Simulation summary

crystal  space group  case  functional  remark  calculated bandgap [eV]  experiment
YbB6  Pm-3m  -  r2SCAN-L  -  0.00  band gap 0.3 eV (approximate, between B 2p valence and Yb 5d conduction states)
orthorhombic Ca2CuO3  Immm  -  r2SCAN+U  -  1.78  band gap 1.7 eV (electron spectroscopy)
orthorhombic BaEr2ZnO5  Pnma  -  HSE06+D3  4f levels left out  4.75  -
tetragonal Tl4CdI6  P4/mnc  on the r2SCAN+rVV10 structure  r2SCAN0  -  3.52  optical gap 2.8 eV (at an unstated temperature)